Calculated properties

Formula & Symmetry & System & Method & Remark & Result & expt. \\
\hline
Mg2RuCd & #44 & - & DFT (r2SCAN) & - & phonon-limited resistivity at 300 K 19.2 μΩ cm & - \\
Bi3AsSe6 & #160 & - & rVV10 & - & volume 28.4 Å³ per atom & - \\
Mg5ZnO6 & #164 & biaxially strained by +1.5% in the (0001) plane & revM11 & - & theoretical band gap 11.32 eV & - \\
Rb4KH5 & #166 & biaxially strained by -2% in the (0001) plane & DFT (LDA) & - & theoretical smallest direct gap 2.472 eV & - \\
CdZn3S4 & #160 & P = 0.5 GPa & HSE12 & - & theoretical band gap 3.04 eV & Cd0.25Zn0.75S (alloy, P63mc): band gap 3.2 eV (film, optical absorption) \\
Li4NI & #166 & - & RPA@r2SCAN & - & formation energy -0.79 eV per atom & - \\
Ge4C & #160 & biaxially strained by +3% in the (0001) plane & DFT (PBEsol) & - & density of states within about 0.2 eV of the Fermi level 0.120 states/eV per atom; energy relative to the unstrained cell 17.60 meV/atom; mean in-plane stress, positive in tension 4.915 GPa & - \\
LiYCl4 & #12 & [010] axis strained uniaxially by -1% & r2SCAN+D3(BJ) & without LO-TO splitting & highest zone-center phonon 314 cm⁻¹ & - \\
Xe & #194 & P = 3 GPa & optB86b-vdW & - & volume 43.1 Å³ per atom & - \\
In5As2Sb3 & #119 & - & PET-OMAD-S (machine-learned potential) & - & shear modulus (Hill average) 21.09 GPa; Young's modulus (Hill average) 54.91 GPa; elastic constant C11 79.82 GPa; elastic constant C12 22.01 GPa; elastic constant C13 37.71 GPa; elastic constant C33 61.45 GPa & - \\
Ca2Al3GaTe8 & #6 & - & DFT (PBEsol) & - & lowest optical phonon at the zone centre (negative if imaginary) 33.74 cm⁻¹ & - \\
RuAl7 & #2 & - & PET-OMAD-S (machine-learned potential) & - & shear modulus (Hill average) 41.47 GPa; Young's modulus (Hill average) 110.0 GPa; Poisson's ratio (Hill average) 0.326; longitudinal speed of sound in a polycrystal 6.327 km/s; transverse speed of sound in a polycrystal 3.218 km/s; elastic Debye temperature 435.1 K & - \\
CoB & #62 & biaxially strained by +3% in the (010) plane & BLYP & - & theoretical band gap 0.00 eV & unstrained CoB (Pnma): band gap 0 eV (a metal, no gap) \\
LaAlTe2 & #6 & [001] axis strained uniaxially by -2.4% & hybrid DFT (HSE06) & - & longest distance from Al to its first shell of neighbours 2.831 Å; mean transverse strain 0.630 % & - \\
Sc4ZrCu & #123 & - & DFT (PBEsol) & - & formation energy -0.07 eV per atom & - \\
P2Te & P21/m & on the lattice of P2Se & r2SCAN+D3(BJ) & - & density of states within about 0.2 eV of the Fermi level 0.232 states/eV per atom & - \\
CaZn2GaSi & #119 & - & SevenNet-0 (machine-learned potential) & - & bulk modulus 62 GPa & - \\
AlVO4 & #13 & P = 3 GPa & DFT (LDA) & - & theoretical band gap 1.50 eV & - \\
Rb2LiRhBr6 & #164 & [11-20] axis strained uniaxially by +2% & SCAN & - & theoretical band gap 1.92 eV & - \\
Al4N3P & P-43m & +1.5% biaxial strain in the (001) plane & N12-SX & - & theoretical smallest direct gap 0.602 eV & - \\
Nb3C & Cmcm & - & hybrid DFT (HSE06) & - & formation energy -0.22 eV per atom & - \\
CsMg4P3 & #123 & - & DFT (PBEsol) & - & hole mass (harmonic mean over directions) 1.245 m_e; shear modulus (Hill average) 21.64 GPa; Young's modulus (Hill average) 52.77 GPa; elastic constant C11 88.80 GPa; elastic constant C12 15.30 GPa & - \\
BaSrPt2Ge6 & #38 & - & DFT (r2SCAN) & - & theoretical band gap 0.00 eV & - \\
TaW2MoP4 & #156 & - & mBEEF & - & theoretical band gap 0.00 eV & - \\